[PBEsol] zinc-blende aluminium arsenide [F4̄3m]: cell volume per atom = 22.9 Å³/atom; vs observed: volume 22.67 Å³/atom (diffraction)
[LDA] Hf₂ZrBC₂ [P3m1]: mean density of states in a window of roughly ±0.4 eV centred on EF = 0.255 states/eV per atom
[PBEsol+SOC] Pb (metallic lead), (0001) slab, about 12 Å thick, with Sn for the outermost Pb: mean density of states in a window of roughly ±0.2 eV centred on EF = 0.564 states/eV per atom
[PW91] Pb₄SnS₄Te [Cm], neutral native Te interstitial, 30-atom cell, from the pure elements (remark: doubtful: it includes the strain energy of another functional's geometry): defect formation enthalpy ΔHf = 3.53 eV